DFT results

We ran PBE+D3(BJ) on trigonal TaZr2SnSe3S5 (space group P3m1, No. 156) (using the TaMo2SnSe3S5 cell parameters) and found that its computed Eg is 0.00 eV.

When tetragonal YInN2 (space group P4/nmm, No. 129) is calculated with vdW-DF-C09, the computed Eg is 0.65 eV.

We ran DFT-PBE on SnPt3SSe7 (space group P3m1) and found that its computed Eg is 0.00 eV.

When VWN2Se2 (space group P4/mmm) (+1.5% biaxial strain in the (001) plane) is calculated with DFT-PBE, the computed Eg is 0.00 eV.

When trigonal SrZn2P2 (space group P-3m1, No. 164) is calculated with DFT-HSE06, the computed Eg is 1.46 eV. As measured, it has a band gap of 1.7 eV (powder, diffuse reflectance).

When monoclinic zirconium dioxide (biaxially strained by +1.5% in the (001) plane) is calculated with DFT (LDA), the computed Eg is 3.52 eV. Experimentally, unstrained ZrO2 (P21/c) has a band gap of 5.5 eV.

We ran HSE06@PBE on tetragonal GeO2 (germania) (space group I-4m2, No. 119) ((100) plane strained biaxially by +2%, remaining dimensions unchanged) and found that its computed Eg is 5.14 eV. Experiment gives unstrained GeO2 (rutile, P42/mnm) an optical gap of 5.35 eV (direct-allowed transition).

We ran DFT-PBE on orthorhombic Cs2CuNbSe4 (space group Fddd, No. 70) (under uniaxial strain of +4.5% in the [001] direction, other dimensions fixed) and found that its computed Eg is 1.71 eV.

When monoclinic Ag2CuSn (space group Pm, No. 6) (+1.6% strain applied along the [010] axis) is calculated with rev-vdW-DF2, the computed Eg is 0.00 eV.

We ran DFT-PBE on hexagonal W3Mn3Pt2 (space group P-6m2, No. 187) (biaxially strained by +3% in the (11-20) plane) and found that its computed Eg is 0.00 eV.

When tetragonal ScNbO4 (scandium niobate) (space group P-4m2, No. 115) is calculated with GW (G0W0@PBE), the computed Eg is 2.92 eV. In experiments on ScNbO4 (P2/c), the optical gap is 4.8 eV (from a fit with excitons, not a Tauc plot, at room temperature, by diffuse reflectance, on a powder).

When orthorhombic Mn2FePt3 (space group Cmmm, No. 65) is calculated with LAK, the computed Eg is 0.00 eV.